Computed values

formula  symmetry  system  theory  remark  result  measured
cadmium  R-3m  -  PBE+D3  -  mean atomic volume 23.4 Å³ per atom  Cd (P63/mmc): volume = 21.59 Å³/atom (diffraction)
Zn5Ge3O8  Cm  with the lattice vectors of Sn5Ge3O8  rVV10  -  mean nearest-neighbor separation 2.032 angstrom; mean bond length between the Zn site and its 4 nearest neighbours 2.017 angstrom  -
Cu4SeTe3  P-6m2  -  AM05  doubtful: it includes the strain energy of another functional's geometry  E_f 0.02 eV per atom  -
VSnS2Se2  P3m1  -1% biaxial strain in the (0001) plane  PBE+D3(BJ)  -  density of states within about 0.2 eV of the Fermi energy 0.331 states/eV per atom; spin polarization near the Fermi level 73.56 %; maximum local spin moment 1.176 Bohr magnetons; E(ε) − E(0) 1.984 meV atom⁻¹; average in-plane stress (σxx + σyy)/2 (tensile > 0) -1.481 GPa  -
MnP-type nickel monosilicide  -  under biaxial strain of -1.2% in the (001) plane  DFT (PBEsol)  -  mean atomic volume 11.7 Å³ per atom  unstrained NiSi (Pnma): volume = 12.15 Å³/atom (diffraction)
NiCu3  R-3m  (0001) plane strained biaxially by +2%, remaining dimensions unchanged  DFT-LDA  -  density of states within about 0.2 eV of the Fermi energy 0.506 states/eV per atom; average electron speed at the Fermi level 5.518 10⁵ m/s; E(ε) − E(0) 12.40 meV atom⁻¹; average in-plane stress (σxx + σyy)/2 (tensile > 0) 8.943 GPa  -
chromium trioxide  Ama2  under biaxial strain of -2.4% in the (001) plane  PET-OMat-S+D3(BJ) (machine-learned potential)  -  mean atomic volume 14.2 Å³ per atom  unstrained CrO3 (Ama2): volume = 14.71 Å³/atom (diffraction)
cubic perovskite barium titanate  -  -  DFT (PBEsol)  without LO-TO splitting  highest optical phonon frequency at Γ 464 1/cm  BaTiO3 (tetragonal perovskite, P4mm): highest zone-centre phonon = 520 cm⁻¹ (powder, 300 K, Raman spectroscopy)
Re2Se3S  -  atomically thin sheet, ε_biax = -0.75% in plane  DFT (PBE)  doubtful  E_vac − E_CBM 3.80 eV  -
baddeleyite-type titanium dioxide  -  -  DFT (PBE)  -  mean atomic volume 10.0 Å³ per atom  volume = 8.68 Å³/atom (diffraction)
In8TeS3Se4  P3m1  -  MACE-MPA-0+D3(BJ) (machine-learned potential)  -  mean atomic volume 29.7 Å³ per atom  -
Na2NiVO4  C2/m  -  DFT-LDA  -  magnetic moment 0.25 Bohr magnetons per atom  -